Simulation summary

compound	space group	system	experiment	functional	remark	result
InGa3S4	P3m1	-	-	SevenNet-l3i5+D3(BJ) (machine-learned potential)	-	elastic modulus C44 4.19 GPa; Poisson's ratio (Voigt–Reuss–Hill average) 0.327
ordered WS1.75Te0.25	#156	under uniaxial strain of +3% in the [11-20] direction	-	GFN1-xTB (tight binding)	-	V/N 17.6 Å3/atom
Pb2BiNbO6	#25	-	-	DFT-LDA	-	calculated minimum direct energy gap 1.450 eV
ZrWO5	#31	-	-	GGA-PBE	-	calculated bandgap energy 1.39 eV
WMo3S8	Cm	-2% uniaxial strain along [010]	-	HSE06@PBE	-	calculated minimum direct energy gap 2.074 eV
CdSn3O4	P4mm	-	-	rev-vdW-DF2	doubtful: the cell is unstable against strain in DFT	elastic modulus C11 68.72 GPa; elastic modulus C12 68.91 GPa; elastic modulus C13 13.36 GPa; elastic modulus C33 25.82 GPa; elastic modulus C44 -50.38 GPa
LiMg2Ga	#225	-	volume 17.72 Å³/atom (diffraction)	PET-OMat-S (machine-learned potential)	-	V/N 18.5 Å3/atom
In2AlP2As	#156	-	-	GGA-PBE	-	transverse elastic wave velocity in the polycrystal 2.786 km s⁻¹; Debye temperature from elastic constants 313.9 K
cubic fluorite tin(IV) oxide	-	-	SnO2 (cassiterite, P42/mnm): bulk modulus 218 GPa (isothermal)	MACE-MPA-0 (machine-learned potential)	-	incompressibility 224 GPa
PdSe2	Pbca	-	-	rev-vdW-DF2	-	density of states within about 0.4 eV of the Fermi energy 0.574 states/eV per atom; ΔE relative to the pyrite structure -0.140 meV per atom
1T-HfSe2	P-3m1	-	-	PBE+D3(BJ)	-	elastic modulus C33 46.32 GPa; elastic modulus C44 14.31 GPa
NbZr2O6	P-3m1	+2.4% biaxial strain in the (0001) plane	-	WC	-	E_strained − E_unstrained 10.30 meV per atom; average in-plane stress (tensile positive) 6.241 GPa
Pb2ZrTiO6	I4mm	-	-	GGA-PBE	-	V/N 14.1 Å3/atom
Ga4Sb3As	Cm	+2% biaxial strain in the (001) plane	-	MACE-MPA-0 (machine-learned potential)	-	V/N 29.0 Å3/atom
CuAu-type LiBi	-	-	-	GGA-PBE	-	incompressibility 36 GPa
TaNbO5	Pm	-	-	DFT-LDA	doubtful	hole eff. mass (directional harmonic avg.) 1.999 m_0